| compound | space group | system | method | remark | result | measured |
|---|---|---|---|---|---|---|
| (100) orthorhombic NiCo3SiGe surface | #31 | film thickness 3.7 Å | SOGGA | doubtful: it includes the strain energy of another functional's geometry | surface energy per unit area 2.4 J m⁻² | - |
| monoclinic SnHfS2Te2 | #10 | two-dimensional structure, 2 monolayers | HSE06+D3(BJ) | - | theoretical electronic band gap 0.0 eV | - |
| rhombohedral InAu4P10 | #160 | neutral missing phosphorus atom (site 3 of 4), 30 atoms/cell | r2SCAN | - | mean outward displacement of first-shell atoms from the defect site -0.062 Å; maximum host-atom displacement 0.309 Å | - |
| ZrGe2Si3N8 | Cc | neutral Ge interstitial, 28-atom cell | GW (G0W0@PBEsol) | - | theoretical largest gap near EF 2.062 eV; theoretical electronic gap between occupied and empty levels 1.441 eV | - |
| Mg2CdSe3 | Cc | - | PBEsol | - | V/N 27 Å^3/atom | - |
| (100) orthorhombic SnKH surface | #40 | film thickness 7.0 Å | LDA | - | E_vac − E_CBM 1.9 eV | - |
| (10-10) hexagonal Cd3S2Te surface | #186 | film thickness 3.7 Å | r2SCAN | - | E_vac − E_CBM 3.5 eV | - |
| trigonal ZrHfCN | #156 | oxygen at the nitrogen position (site 1 of 3), 1-in-9 replacement | PBEsol | - | N(E) within ~0.4 eV of EF 0.240 states/eV per atom | - |
| (001) orthorhombic PtYbGe surface | #62 | film thickness 7.4 Å | r2SCAN | - | workfunction 3.1 eV | - |
| (010) monoclinic W2K2O7 surface | #14 | film thickness 6.9 Å | LDA | - | E_vac − E_VBM 5.9 eV | - |
| tetragonal Ag5Se4 | #87 | - | PET-MAD-S 1.6 (machine-learned potential) | without LO-TO splitting | ω_max(Γ) 225 cm-1 | - |
| (100) tetragonal MnSr2TeO6 surface | #87 | film thickness 5.6 Å | r2SCAN | not the ground state | E_vac − E_VBM 5.3 eV | - |
| orthorhombic ScGa4InN6 | #25 | - | MACE-MPA-0 (machine-learned potential) | - | V/N 13 Å^3/atom | - |
| TiTa2NbMo4 | R-3m | (11-20) surface, 6.8 Å film | r2SCAN | - | mean distance to the closest neighbouring atom 2.734 Å; z_max − z_min of the slab's atomic positions 4.517 Å; shortest interatomic distance 2.702 Å | - |
| cubic AlCr4CuSe8 | #216 | iodine at the selenium position (next to 3 Cr and 1 Cu), I doping level: 12.5% | mBJ | - | total spin moment per cell 11.09 μ_B; maximum site-projected spin moment 2.860 μ_B | - |
| monoclinic Pt4HfS2Se8 | #8 | two-dimensional structure, 1-layer | rVV10 | - | cleavage energy 0.4 J m⁻² | - |
| Nb2WGe6 | C222 | - | r2SCAN | - | bulk modulus B0 165 GPa | - |
| beta-TiAl2O5 | - | chromium at the titanium position, 1-in-6 replacement | r²SCAN+rVV10 | - | substitution energy 3.8 eV | - |
| Mg2RuH6 | Fm-3m | (111) surface, 7.6 Å film | HSE12 | - | E_vac − E_VBM 6.4 eV | - |
| monoclinic KAsF6 | #12 | - | HSE06 | - | theoretical electronic band gap 8.3 eV | - |
| rhombohedral GeAs2Te4 | #166 | manganese at the germanium position, 1-in-4 replacement | rVV10 | doubtful | substitution energy 0.2 eV | - |
| rhombohedral PbFeO3 | #148 | - | HSE03 | doubtful: the run may have ended in a false, metastable or unconverged electronic or spin state | maximum site-projected spin moment 2.106 μ_B | PbFeO3 (charge-ordered orthorhombic perovskite superstructure, Cmcm): ordered moment = 3.8 μB (for Fe, 2 K, neutron powder diffraction) |
| tetragonal ZnAgAu2Sc2Mg2 | #115 | neutral missing magnesium atom, relative to the pure elements, supercell of 32 atoms | r2SCAN | - | formation energy 1.8 eV | - |
| A15 Mo3Si | #223 | tungsten at the molybdenum position, 1-in-24 replacement | vdW-DF2 | doubtful: it includes the strain energy of another functional's geometry | substitution energy 0.4 eV | - |
| cubic GaCuPdIr | #216 | neutral missing palladium atom, relative to the pure elements, supercell of 32 atoms | r2SCAN | - | formation energy 1.2 eV | - |
| trigonal AuMgP | #156 | - | MACE-MPA-0 (machine-learned potential) | without LO-TO splitting | ω_max(Γ) 303 cm-1 | - |
| triclinic Ga2CuInO4 | #2 | nitrogen at the oxygen position (site 2 of 4), 1-in-16 replacement | HSE12s | - | N(E) within ~0.4 eV of EF 0.085 states/eV per atom | - |
| tetragonal SnPb2SSe2 | #139 | - | EV93 | doubtful: the cells may differ in a second way, such as a distortion that only some of them made, so their differences needn't come from the stated change | theoretical electronic band gap 0.4 eV | - |
| rhombohedral InYSe2 | #160 | - | HISS | - | theoretical electronic band gap 1.3 eV | - |
| orthorhombic PtLaMg2 | #63 | - | PBEsol | - | N(E) within ~0.4 eV of EF 0.570 states/eV per atom | - |
| cubic In7Cu3 | #229 | neutral copper antisite on the indium site (4-fold site), copper-rich, 40 atoms/cell | r2SCAN | - | formation energy 0.6 eV | - |
| hexagonal Ag5Se | #189 | neutral missing silver atom (next to 9 Ag and 3 Se), 36 atoms/cell | HSE06 | - | N(E) within ~0.4 eV of EF 0.177 states/eV per atom | - |